DFT results

When a (110) slab of beta1-NiZn (5.7 Å thick film) is calculated with DFT-PBEsol, the E_vac − E_F is 4.6 eV. When a neutral Co_Ta center in half-Heusler CoSbTa (periodic cell with 24 atoms) is calculated with DFT-PBEsol, the electronic DOS in a window of about ±0.4 eV centered on the Fermi energy is 0.792 states/eV per atom, the spin polarisation near the Fermi level is -22.27 %, the net spin magnetic moment per cell is 0.955 μB and the maximum site-projected spin moment is 1.148 μB. We ran DFT-PBEsol on rhombohedral Bi2MgS6Ti (space group No. 146) and found that its calculated max. energy gap near E_F is 0.803 eV and its calculated electronic gap between occupied and empty levels is 0.803 eV. We ran DFT-PBEsol on Al substituting for Si in Cr3Si (space group Pm-3n) (1 in 8) and found that its substitutional energy is 1.3 eV. When a (110) film of AgCdLi2 (thickness ~9 Å, Cu replacing the outermost Ag atoms) is calculated with DFT-PBEsol, the ⟨d_NN⟩ is 2.631 Å, the thickness between the outermost atoms is 6.694 Å and the shortest interatomic distance between a substituted site and the remainder of the film is 2.519 Å. Experiment gives bulk CdF2 (Fm-3m) a smallest direct gap of 8.7 eV. When a (111) slab of fluorite CdF2 (6.2 Å thick film) is calculated with HSE06@PBE, the calculated lowest direct bandgap is 5.590 eV. When a sheet of Ta3Br4Cl4 is calculated with PET-OMAD-S (machine-learned potential), the E_form is -1.2 eV per atom. We ran PBE+D3(BJ) on a P_As center in tetragonal AsBeLi (space group No. 129) (sublattice concentration 1/8) and found that its calculated max. energy gap near E_F is 0.995 eV and its calculated electronic gap between occupied and empty levels is 0.995 eV. We ran DFT-PBEsol on a (11-20) slab of trigonal Cd2MgO4Zn (space group No. 156) (8.5 Å thick film) and found that its calculated E_gap is 0.8 eV. When monoclinic S2Se4Sn3 (space group No. 8) is calculated with MACE-MPA-0+D3(BJ) (machine-learned potential), the arithmetic mean of the Voigt and Reuss shear moduli is 18.54 GPa, the Hill-averaged Young's modulus is 46.08 GPa and the isotropic Poisson ratio (VRH) is 0.243. When tetragonal CuO2Sn (space group No. 99) is calculated with DFT (LDA), the electronic DOS in a window of about ±0.2 eV centered on the Fermi energy is 0.450 states/eV per atom and the mean magnitude of the group velocity on the Fermi surface is 3.426 10⁵ m/s. We ran DFT-PBEsol on the (100) surface of RhNiAs (space group P4/nmm) (5.3 Å film) and found that its E_vac − E_F is 5.0 eV. When a neutral Ta_Si center (site 1 of 2) in orthorhombic Si4TaTi3 (space group No. 47) (periodic cell with 32 atoms) is calculated with DFT-PBEsol, the mean outward NN displacement Δr around the defect is 0.017 Å and the largest displacement of a host atom is 0.113 Å. When a neutral Nb_Pt center in Cr3Si-type Nb3Pt (supercell size: 32 atoms, chemical potential limit: Nb-rich) is calculated with DFT-PBE (remark: doubtful: it includes the strain energy of another functional's geometry), the formation enthalpy is 0.1 eV. We ran r2SCAN+rVV10 on a (100) slab of monoclinic Al4Ti (space group No. 12) (3.6 Å thick film) and found that its electronic DOS in a window of about ±0.2 eV centered on the Fermi energy is 0.867 states/eV per atom. When a Cl_N center (site 5 of 7) in tetragonal Hf2N7Ti4Zr (space group No. 107) (7.14% Cl-doped) is calculated with DFT-PBEsol, the electronic DOS in a window of about ±0.4 eV centered on the Fermi energy is 0.389 states/eV per atom. We ran DFT-PBE on the (010) surface of YSc2In2N5 (space group Immm) (9.3 Å film) (remark: doubtful: it includes the strain energy of another functional's geometry) and found that its surface energy γ is 0.9 J m-2. We ran SevenNet-l3i5 (machine-learned potential) on a neutral C vacancy in Si3CGe2 (space group P3m1) (24-atom cell, from the pure elements) and found that its formation enthalpy is -0.8 eV. When tetragonal ordered AlAs0.5P0.5 (space group No. 115) is calculated with DFT-PBE, the calculated E_gap is 1.2 eV. When a Cd_Bi center in hexagonal BiN2STa (space group No. 187) (sublattice concentration 1/6) is calculated with DFT-r2SCAN, the substitutional energy is -0.6 eV. When HfZrCoNi3Si4 (space group P2) is calculated with DFT-PBEsol, the mean atomic volume is 13 A^3/atom. We ran DFT-HSE06 on a sheet of monoclinic HfS10Sn4 (space group No. 12) (thickness of 2 layers) (remark: doubtful: the k-mesh, or the interpolation on it, may be too coarse) and found that its calculated E_gap is 1.9 eV. We ran rev-vdW-DF2 on monoclinic Sb6Se2Te7 (space group No. 12) and found that its E_form is -0.1 eV per atom. We ran DFT (LDA) on a (010) slab of orthorhombic N3Sc2Y (space group No. 71) (9.3 Å thick film) (remark: doubtful: it includes the strain energy of another functional's geometry) and found that its surface energy γ is 1.4 J m-2. We ran DFT-PBEsol on a (010) slab of monoclinic BiGe2SbTe5 (space group No. 8) (9.1 Å thick film) (remark: doubtful: the cell's symmetry or starting geometry may have kept it from a lower structure) and found that its surface energy γ is 0.3 J m-2. When a sheet of monoclinic ordered W0.5Mo0.5Te2 (space group No. 8) (thickness of 2 layers) is calculated with HSE06@PBE (remark: doubtful), the CBM depth below vacuum is 3.4 eV. We ran PET-OMat-S (machine-learned potential) on Rh3AgCu4 (space group P3m1) and found that its elastic stiffness coefficient c44 is 46.97 GPa and its isotropic Poisson ratio (VRH) is 0.327. In the lab, LiNbO3 (R3c) shows a density of 4.6 g/cm³. When monoclinic LiNbO3 (space group No. 12) is calculated with DFT-PBEsol, the length of lattice vector a is 5.021 Å, the lattice constant b is 9.617 Å, the unit cell dimension c is 5.037 Å, the density is 4.126 g/cc, the ⟨d_NN⟩ is 1.969 Å and the β (conventional cell) is 102.0 °. We ran DFT-PBEsol on CuAl2SiN4 (space group P-6m2) (remark: doubtful) and found that its E_form is -0.6 eV per atom. We ran HSE06@PBE on a (11-20) slab of trigonal ordered AlAs0.5Sb0.5 (space group No. 156) (6.3 Å thick film) and found that its CBM depth below vacuum is 4.3 eV. We ran DFT-r2SCAN on monoclinic Al2CoNi (space group No. 4) and found that its shortest interatomic distance is 2.358 Å. When In substituting for Sn in SnPtTe4 (space group P2/m) (1 in 4) is calculated with DFT (LDA), the electronic DOS in a window of about ±0.4 eV centered on the Fermi energy is 0.383 states/eV per atom.